cubic CaF₂; AM05; mean atomic volume 13.5 A^3/atom [measured: volume = 13.59 Å³/atom (298 K, diffraction)]
CsO₃Cl in #160; SevenNet-0 (machine-learned potential); mean atomic volume 21.4 A^3/atom [measured: volume = 19.67 Å³/atom (298 K, diffraction)]
MnCoF₄ in #65; DFT (PBEsol) (remark: not the ground state); mean atomic volume 12.2 A^3/atom
ordered In₀.₄Ga₀.₄Al₀.₂As in #8; PET-OMat-S (machine-learned potential); mean atomic volume 25.9 A^3/atom
Ga₂AlAs₃ in #44; DFT-LDA; mean atomic volume 22.3 A^3/atom
Pb3C2Ge in P3m1; DFT (PBE); mean atomic volume 23.4 A^3/atom
ordered NbWS₂.₅Te₀.₅Se in #6; r²SCAN+D3(BJ); mean atomic volume 20.4 A^3/atom
TiSn₃O₈ in #156; r2SCAN meta-GGA; mean atomic volume 27.7 A^3/atom